{"formula": "trigonal CaScCu2Ge2", "sg": "P-3m1", "xc": "HSE12", "volume [Å^3/atom]": 18.5}
{"formula": "ZrSe5", "sg": "Cmcm", "case": "-2.4% uniaxial strain along [001]", "xc": "HSE06+D3(BJ)", "volume [Å^3/atom]": 24.2}
{"formula": "monoclinic In3BSbPAs2", "sg": "Cm", "xc": "DFT-HSE06", "volume [Å^3/atom]": 25.0}
{"formula": "orthorhombic Ga6AlAsSb6", "sg": "Imm2", "case": "-0.5% uniaxial strain along [100]", "xc": "DFT-r2SCAN", "volume [Å^3/atom]": 27.9}
{"formula": "orthorhombic Sr3PdAs4", "sg": "Immm", "xc": "DFT-HSE06", "volume [Å^3/atom]": 27.3}
{"formula": "orthorhombic Pb3SeTe2", "sg": "Immm", "case": "+1% biaxial strain in the (001) plane", "xc": "SevenNet-l3i5 (machine-learned potential)", "volume [Å^3/atom]": 34.0}
{"formula": "TaVMoRu", "sg": "F-43m", "xc": "vdW-DF2", "volume [Å^3/atom]": 16.2}
{"formula": "epsilon-In2S3", "case": "-3% biaxial strain in the (11-20) plane", "xc": "DFT-PBEsol", "volume [Å^3/atom]": 21.3, "measured": "unstrained In2S3 (R-3c): volume 21.83 Å³/atom (diffraction)"}